rutile titania (P42/mnm) by HSEsol => calculated energy gap 3.34 eV; vs measured: band gap = 3.0 eV (rutile, bulk)
AuTlI4 (P21/c), sheet, 2 layers by HSE06@PBE => calculated energy gap 0.90 eV
cesium hexachlorohafnate (Fm-3m), (111) surface plane, 11.9 Å thick film by HSE06@PBE => calculated energy gap 5.86 eV; vs measured: bulk Cs2HfCl6 (Fm-3m): optical gap = 5.6 eV (powder, photoluminescence excitation maximum of the intrinsic 375 nm emission)
potarite (PdHg) (P4/mmm), (110) surface plane, 12.7 Å thick film by PBEsol => calculated energy gap 0.00 eV